Simulation summary

## monoclinic Hg<sub>4</sub>MgZnSeTe<sub>5</sub> (space group Cm)
HSE06 results
computed band gap: 0.6 eV

## RbZn2BO3Cl2 (space group R32), at 6 GPa
PBEsol results
computed band gap: 3.8 eV
experiment: RbZn2BO3Cl2 (R32) at ambient pressure: optical gap 6.25 eV (UV absorption edge)

## orthorhombic Y<sub>2</sub>InTaO<sub>7</sub> (space group Ama2)
HLE17 results
hole mass (harmonic mean over directions): 2.373 m_e

## tetragonal NaLiCuPS<sub>4</sub> (space group I-4), (001) plane strained biaxially by +0.8%
CHGNet 0.3.0 (machine-learned potential) results
volume: 20 Å³/atom

## Ni2Ge3O8 (space group C2/m)
PBEsol+U results
mean electron effective mass: 0.33 m_e

## orthorhombic ZrSe<sub>5</sub> (space group Cmcm)
optPBE-vdW results
formation energy: -0.7 eV/atom

## cubic HfMnRuRh (space group F-43m)
r2SCAN results
formation energy: -0.6 eV/atom

## L12 TiIr<sub>3</sub>
mBEEF results
density of states within about 0.2 eV of the Fermi level: 0.639 states/eV per atom
mean Fermi velocity: 4.969 10⁵ m/s

## rhombohedral ScY<sub>2</sub>Ga<sub>2</sub>N<sub>5</sub> (space group R3m)
PBEsol results
bulk modulus: 136 GPa

## orthorhombic Sc<sub>2</sub>TiSe<sub>4</sub> (space group Cmmm), fixed Sc<sub>2</sub>HfSe<sub>4</sub> cell
PBEsol results
net magnetic moment: 0.1 μB/atom

## tetragonal SrMgBeN<sub>2</sub> (space group I4mm)
HSE06 results
computed band gap: 1.0 eV

## rhombohedral Ga<sub>5</sub>B<sub>3</sub>Sb<sub>8</sub> (space group R3m)
PBEsol results
remark: without LO-TO splitting
highest zone-center phonon frequency: 549 cm-1

## rhombohedral VRuF<sub>6</sub> (space group R-3)
HSE06 results
remark: without LO-TO splitting
highest zone-center phonon frequency: 640 cm-1

## monoclinic PdTeI<sub>2</sub> (space group P2<sub>1</sub>/m)
r2SCAN+D3(BJ) results
computed band gap: 0.0 eV

## tetragonal Mg<sub>2</sub>ScPd<sub>3</sub> (space group P4/mmm)
r2SCAN results
resistivity times mean free path, ρλ (along c): 8.040 10⁻¹⁶ Ω m²

## AgSc2Au (space group Fm-3m)
LDA results
formation energy: -0.6 eV/atom